DFT results

IrHfLiSi [No. 216] was studied in DFT (PBEsol), where its computed min. direct gap equals 2.309 eV.

indium orthophosphate [No. 63] (in the BiPO4 lattice) was studied in HSE06 hybrid DFT, where its computed min. direct gap equals 3.028 eV.

Heusler FeCo2Ge [Fm-3m] (+1.2% uniaxial strain along [110]) was studied in MS-PBEl, where its total magnetic moment per atom equals 1.5 μ_B/atom. Experiment gives unstrained FeCo2Ge (Fm-3m) a saturation moment per atom of 1.525 μB (polycrystal, magnetometry).

Within DFT (PBEsol), AuPd2V [No. 123] (+1.5% uniaxial deformation along [100]) (remark: without LO-TO splitting) is found to have a top zone-centre optical mode of 273 1/cm.

ScAgTiS4 [Imma] was studied in PET-OMAD-S (machine-learned potential), where its formation energy equals -1.3 eV atom⁻¹.

BiCs2OF5 [No. 107] (in the Cs2VOF5 lattice) was studied in DD-RSH-CAM+SOC, where its computed VBM–CBM gap equals 6.9 eV.

Within DFT (PBEsol), NiNbHf [No. 46] (in the TaNbNi lattice) is found to have an electron-phonon coupling strength λ of 0.570 and an electronic MFP λe (T = 300 K) of 2.638 nm.

MoTiGeC3 [No. 156] ((0001) in-plane biaxial strain of -0.8%) was studied in HSE06 hybrid DFT, where its computed VBM–CBM gap equals 0.0 eV.

Within sX-LDA, IrSb3 [Im-3] (-0.8% biaxial strain in the (111) plane) (remark: doubtful: the gap is so narrow that the bands may be crossed or inverted) is found to have a computed min. direct gap of 0.021 eV.

Within HSE06 hybrid DFT, open-framework Si (Si24) [Cmcm] is found to have a computed VBM–CBM gap of 1.0 eV. In experiments on Si (Cmcm), the band gap is 1.3 eV (Si24, orthorhombic, direct, approximate value).

LuCuO2 [P63/mmc] (on the lattice of YCuO2) was studied in DFT (PBEsol), where its average nearest-neighbor distance ⟨dNN⟩ equals 1.931 angstrom and its mean bond length between the Lu site and its 6 nearest neighbours equals 2.261 angstrom.

Within HSE06 hybrid DFT, Rb3BAs2 [No. 15] is found to have a computed VBM–CBM gap of 2.0 eV.

Within r2SCAN meta-GGA, Mg4STe3 [No. 8] (ε_biax = +2% in the (001) plane, all other strains zero) is found to have an ε(0) of 8.

Within DFT (PBEsol), Sn2Ni5Pt [No. 139] is found to have a modulus of rigidity (Hill average) of 87.98 GPa, an isotropic Young's modulus in the Voigt–Reuss–Hill (VRH) scheme of 229.7 GPa, a single-crystal elastic constant C11 of 320.8 GPa, a single-crystal elastic constant C12 of 125.7 GPa, a single-crystal elastic constant C13 of 151.4 GPa and a single-crystal elastic constant C33 of 273.6 GPa.

Cu3Au-type Ni3Mn was studied in HSE06 hybrid DFT, where its formation energy equals -0.2 eV atom⁻¹.

PbCs2Se2O8 [No. 166] was studied in DD-RSH-CAM, where its computed min. direct gap equals 7.480 eV.

A15 Cr3Ge was studied in r2SCAN meta-GGA, where its cell length a equals 4.546 angstrom, its mass per unit volume equals 8.080 g/cc and its average nearest-neighbor distance ⟨dNN⟩ equals 2.340 angstrom. In the lab, Cr3Ge (Pm-3n) shows a = 4.61 Å (cubic) and a density of 7.28 g/cm³ (cubic).

Within MACE-MPA-0 (machine-learned potential), Ag2SbS3 [No. 44] is found to have a formation energy of -0.1 eV atom⁻¹.

wurtzite boron monophosphide [No. 186] (+1.6% uniaxial deformation along [11-20]) was studied in PET-OMat-S (machine-learned potential) (remark: without LO-TO splitting), where its top zone-centre optical mode equals 793 1/cm. In experiments on unstrained BP (zinc blende, F-43m), the highest zone-centre phonon is 794 cm⁻¹ (300 K, Raman scattering).

Sr5Se2S2Te [No. 8] was studied in r2SCAN meta-GGA, where its volume equals 31 Å^3/atom.

Within r2SCAN meta-GGA, GaAl7Ca2O14 [No. 1] is found to have a formation energy of -3.2 eV atom⁻¹.

Within PET-MAD-S 1.6 (machine-learned potential), HgCd2STe2 [No. 44] (remark: without LO-TO splitting) is found to have a top zone-centre optical mode of 226 1/cm.

LiBSe2 [No. 122] was studied in DFT (PBEsol), where its formation energy equals -0.6 eV atom⁻¹.

W3TaCN3 [No. 25] was studied in PET-OMat-S (machine-learned potential), where its formation energy equals -0.5 eV atom⁻¹.

Within SCAN, CdPb6Se7 [No. 139] (ε_biax = +1% in the (110) plane, all other strains zero) is found to have a computed VBM–CBM gap of 0.8 eV.

BiAgCaSr [No. 216] was studied in vdW-DF3-opt1, where its volume equals 29 Å^3/atom.

AlSiP [No. 8] was studied in SOGGA, where its computed VBM–CBM gap equals 0.8 eV.

LuSc3O6 [R3] was studied in DFT (PBEsol), where its computed min. direct gap equals 4.368 eV.

BiTeF [No. 186] was studied in r2SCAN meta-GGA, where its wavenumber of the lowest-lying optical phonon at the Brillouin zone centre (negative if imaginary) equals 10.21 1/cm, its mean high-frequency relative permittivity equals 8.085 and its directionally averaged long-wavelength refractive index equals 2.843.

Cu2ZnBaP2 [No. 164] was studied in DFT (PBEsol), where its computed VBM–CBM gap equals 0.0 eV.

W5Ti3 [No. 229] was studied in PET-OMAD-S (machine-learned potential), where its bulk modulus B0 equals 209 GPa.

Within r2SCAN meta-GGA, ZrHfAlC [P-3m1] is found to have a density of electronic states g(E) within roughly 0.2 eV on either side of the Fermi level of 0.301 states/eV per atom.